First-principles data

We ran HSEsol on indium monobromide (space group Cmcm, orthorhombic) and found that its clamped-ion dielectric permittivity ε(∞) is 7.27. Measurements on InBr (Cmcm) find an electronic permittivity of 6.5.
We ran r2SCAN with independent particles and HSE06's gap on europium(III) tungstate (space group C2/c, monoclinic) (with r2SCAN cell and atomic positions) and found that its clamped-ion dielectric permittivity ε(∞) is 3.90.
When pyrite ferrous disulfide (with r2SCAN cell and atomic positions) is calculated with HSE06 hybrid DFT (remark: on the structure from r²SCAN), the clamped-ion dielectric permittivity ε(∞) is 9.97. When it is measured, the electronic permittivity is 21.32 (infrared reflectivity oscillator fit).
We ran BLYP on layered perovskite lanthanum dititanate (space group P2$_{1}$, monoclinic) and found that its clamped-ion dielectric permittivity ε(∞) is 5.26.
We ran DFT-LDA on rock-salt RbCl (space group Fm-3m) and found that its clamped-ion dielectric permittivity ε(∞) is 2.52. As measured, RbCl (Fm-3m) has an electronic permittivity of 2.19 (rock-salt, square of optical refractive index).
When diamond cubic elemental silicon (space group Fd$\bar{3}$m, cubic) is calculated with HSEsol, the clamped-ion dielectric permittivity ε(∞) is 11.3. In experiments on Si (Fd-3m), the electronic permittivity is 11.7 (diamond, 300 K).
We ran revPBE+D3 on CdCl2-type nickelous iodide (remark: D3 may have made this false) and found that its clamped-ion dielectric permittivity ε(∞) is 13.6.
We ran PBE+U on Ba2ZnWO6 (space group Fm-3m) and found that its clamped-ion dielectric permittivity ε(∞) is 4.82.
We ran revPBE on the strontium niobium oxide Sr$_{5}$Nb$_{4}$O$_{15}$ (space group P$\bar{3}$c1, trigonal) and found that its clamped-ion dielectric permittivity ε(∞) is 4.78.
We ran RPBE on magnesium ditantalate (space group P4$_{2}$/mnm, tetragonal) and found that its clamped-ion dielectric permittivity ε(∞) is 5.03.
We ran r2SCAN with independent particles and G0W0's gap on rock-salt MgS (space group Fm-3m) (on the r2SCAN structure) and found that its clamped-ion dielectric permittivity ε(∞) is 4.66. Measurements on MgS (Fm-3m) find an electronic permittivity of 5.11 (rock-salt).
We ran r2SCAN meta-GGA on lead hafnium oxide (space group Pbam, orthorhombic) and found that its clamped-ion dielectric permittivity ε(∞) is 5.48.
When barium titanium germanate (space group Cmm2, orthorhombic) is calculated with DFT-LDA, the clamped-ion dielectric permittivity ε(∞) is 3.59.
We ran r2SCAN meta-GGA on cubic BaF2 (space group Fm-3m) (on the r2SCAN+rVV10 structure) and found that its clamped-ion dielectric permittivity ε(∞) is 2.28. As measured, BaF2 (Fm-3m) has an electronic permittivity of 2.09.
When NaCl-type strontium monoxide is calculated with HSEsol, the clamped-ion dielectric permittivity ε(∞) is 3.41. Experiment gives it an electronic permittivity of 3.31 (NaCl type).
We ran r2SCAN meta-GGA on perovskite KZnF3 (space group Pm-3m) and found that its clamped-ion dielectric permittivity ε(∞) is 2.25. As measured, KZnF3 (Pm-3m) has an electronic permittivity of 2.17 (single crystal, infrared reflectivity at room temperature).
We ran RPBE on wurtzite gallium mononitride and found that its clamped-ion dielectric permittivity ε(∞) is 6.12. Experimentally, GaN (P63mc) has an electronic permittivity of 5.35.
When triclinic disilver dimolybdate is calculated with B3LYP (remark: it relaxed far from the starting structure), the clamped-ion dielectric permittivity ε(∞) is 4.07.
When thenardite (Na2SO4) (space group Fddd) is calculated with r2SCAN meta-GGA, the clamped-ion dielectric permittivity ε(∞) is 2.18.
We ran PBE0 on the strontium ytterbium niobium oxide Sr$_{2}$YbNbO$_{6}$ (space group P2$_{1}$/c, monoclinic) and found that its clamped-ion dielectric permittivity ε(∞) is 4.03.
We ran PBE0 on orthorhombic elemental iodine and found that its clamped-ion dielectric permittivity ε(∞) is 5.62.
When zinc blende gallium monoarsenide (space group F$\bar{4}$3m, cubic) is calculated with PBE+D3, the clamped-ion dielectric permittivity ε(∞) is 14.0. In experiments on GaAs (F-43m), the electronic permittivity is 10.9 (300 K).
We ran DFT-LDA on sodium chlorate (space group P2$_{1}$3, cubic) and found that its clamped-ion dielectric permittivity ε(∞) is 2.56. Measurements on it find an electronic permittivity of 2.26 (square of refractive index, labelled sodium D line).
We ran revPBE on LiI (space group Fm-3m) and found that its clamped-ion dielectric permittivity ε(∞) is 3.93. Measurements on LiI (Fm-3m) find an electronic permittivity of 3.8 (tabulated).
When wurtzite cadmium(II) selenide (after r2SCAN+rVV10 structural relaxation) is calculated with r2SCAN+rVV10 with independent particles and G0W0's gap, the clamped-ion dielectric permittivity ε(∞) is 5.87. Experimentally, CdSe (P63mc) has an electronic permittivity of 6.1.
When BaCuB2O5 (space group C2) (on the r2SCAN+D4 structure) is calculated with HSE06 hybrid DFT (remark: on the structure from r²SCAN+D4), the clamped-ion dielectric permittivity ε(∞) is 2.95.
We ran RPBE on CaSi2B2O8 (space group Pnma) and found that its clamped-ion dielectric permittivity ε(∞) is 2.78.
We ran r2SCAN meta-GGA on plumbous fluoride (space group Fm$\bar{3}$m, cubic) and found that its clamped-ion dielectric permittivity ε(∞) is 3.18. As measured, it has an electronic permittivity of 2.9 (fluorite, approximate value).
We ran HSE06 hybrid DFT on cubic gallium(III) antimonide and found that its clamped-ion dielectric permittivity ε(∞) is 14.1. When it is measured, the electronic permittivity is 14.44 (zincblende, 4 K, infrared reflectivity).
We ran revPBE on chalcopyrite copper thiogallate and found that its clamped-ion dielectric permittivity ε(∞) is 8.85. As measured, CuGaS2 (I-42d) has an electronic permittivity of 6.15 (chalcopyrite).
We ran r2SCAN meta-GGA on diopside (CaMgSi2O6) (space group C2/c) (on the r2SCAN+rVV10 structure) and found that its clamped-ion dielectric permittivity ε(∞) is 2.86.
We ran r2SCAN meta-GGA on chalcopyrite CdSiAs2 (space group I-42d) (on the r2SCAN+D4 structure) and found that its clamped-ion dielectric permittivity ε(∞) is 11.3. Measurements on it find an electronic permittivity of 11.6 (in the basal plane).